DFT results

formula & symmetry & system & functional & remark & result & expt. \\
\hline
SrMgSe2 & R3m & - & PBEsol on HSE06 bands + spin-orbit coupling & - & electron mobility at 300 K (mean over directions) 37.68 cm²/(V s); electron mobility at 300 K (in the basal plane) 38.59 cm²/(V s); electron mobility at 300 K (along c) 35.85 cm²/(V s); hole mobility at 300 K (mean over directions) 32.60 cm²/(V s); hole mobility at 300 K (in the basal plane) 13.34 cm²/(V s); hole mobility at 300 K (along c) 71.12 cm²/(V s) & - \\
rhombohedral F$_{6}$PTl & R-3m & biaxial ε$_{∥}$ = -0.8%, (0001) plane & DFT (r2SCAN) & - & static permittivity 8 & - \\
monoclinic AgInS$_{3}$Zn & Cm & - & sX-LDA & - & computed band gap 1.3 eV & - \\
tetragonal CdLaSi & I4$_{1}$md & constrained to the LaAgSi lattice & DFT-PBEsol & without LO-TO splitting & top optical phonon 337 cm-1 & - \\
TlSe-type InTe$_{2}$Tl & - & under 3 GPa pressure & hybrid DFT (HSE06) & - & volume 30 Å³/atom & InTe2Tl (I4/mcm) at ambient pressure: volume = 32.38 Å³/atom (diffraction) \\
tetragonal Cl$_{2}$F$_{2}$RbSc & P4/mmm & - & DD-RSH-CAM & - & computed band gap 9.2 eV & - \\
Ga2TaAsO8 & Cmmm & -3.6% biaxial strain in the (010) plane & PET-MAD-S 1.6+D3(BJ) (machine-learned potential) & - & energy relative to the unstrained cell 57.74 meV/atom; mean in-plane stress, positive in tension -27.50 GPa & - \\
marcasite FeTe$_{2}$ & - & under 4.5 GPa pressure & DFT (r2SCAN) & - & elastic Debye temperature 390.1 K & - \\
rhombohedral ordered Mg$_{0.8}$Zn$_{0.2}$S & R3m & - & SevenNet-l3i5 (machine-learned potential) & - & lowest optical phonon at the zone centre (negative if imaginary) 46.70 cm⁻¹ & - \\
rhombohedral Ge$_{2}$Pb$_{3}$S$_{2}$Se$_{3}$ & R3m & - & DFT-PBEsol & without LO-TO splitting & top optical phonon 231 cm-1 & - \\
InGaAl4N6 & Cm & - & vdW-DF3-opt2 & - & computed smallest direct gap 2.223 eV & - \\
orthorhombic As$_{2}$K$_{2}$Si & Ibam & - & PBEsol+D3(BJ) & - & energy of formation -0.5 eV/atom & - \\
scheelite-type O$_{4}$VY & - & - & PET-OMAD-S (machine-learned potential) & - & elastic constant C44 61.51 GPa; Poisson's ratio (Hill average) 0.317; longitudinal speed of sound in a polycrystal 6.933 km/s; transverse speed of sound in a polycrystal 3.589 km/s; elastic Debye temperature 528.5 K & O4VY (I41/amd): Poisson's ratio = 0.33 (single crystal, Nd-doped) \\
Ti2V3Cu & R-3m & - & DFT-PBEsol & without LO-TO splitting & top optical phonon 359 cm-1 & - \\
Ag3Pt4Zn & I4/mmm & on the lattice of Mg3Pt4Zn & HSE12s & - & density of states within about 0.2 eV of the Fermi level 0.275 states/eV per atom & - \\
cubic CuMgPdZn & F-43m & - & rSCAN & - & volume 14 Å³/atom & - \\
monoclinic Be$_{2}$S$_{3}$TeZn$_{2}$ & Cm & - & PBEsol+D3(BJ) & doubtful: it includes the strain energy of another functional's geometry & energy of formation -0.8 eV/atom & - \\
β-MoGe2 & I4/mmm & - & DFT-PBEsol & without LO-TO splitting & top optical phonon 264 cm-1 & - \\
cubic F$_{6}$NaRb$_{2}$Zn & Fm-3m & constrained to the K$_{2}$NaZnF$_{6}$ lattice & DFT (r2SCAN) & - & mean distance to the nearest neighbour 2.154 Å; mean distance from the Rb site to its 12 nearest neighbours 2.921 Å & - \\
Tl2TiBr6 & C2/m & - & PET-MAD-S 1.6 (machine-learned potential) & without LO-TO splitting & top optical phonon 249 cm-1 & - \\
NiCu & I41/amd & on the lattice of AuCu & DFT (r2SCAN) & - & density of states within about 0.2 eV of the Fermi level 1.025 states/eV per atom; mean Fermi velocity 2.676 10⁵ m/s; spin polarisation near the Fermi level -65.85 %; largest spin moment on one atom 0.790 μB; Drude plasma energy (mean over directions) 5.720 eV; Drude plasma energy (in the basal plane) 5.772 eV & - \\
tetragonal MgNi$_{2}$Zr & P4/mmm & - & hybrid DFT (HSE06) & - & bulk modulus 92 GPa & - \\
hexagonal Hf$_{5}$S$_{6}$Ti & P-62m & biaxial ε$_{∥}$ = +2%, (0001) plane & r²SCAN-L & - & density of states within about 0.4 eV of the Fermi level 0.149 states/eV per atom; energy relative to the unstrained cell 10.19 meV/atom; mean in-plane stress, positive in tension 5.138 GPa & - \\
tetragonal CaN$_{2}$Sn & I-42d & - & DFT-PBEsol & doubtful & static permittivity 14 & - \\